Calculated properties

crystal	symmetry	method	volume [Å³ per atom]	expt.
orthorhombic TlF	Pbcm	rev-vdW-DF2	21.9	volume = 21.68 Å³/atom (diffraction)
cubic CdCaO2	Fd-3m	r2SCAN	13.3	-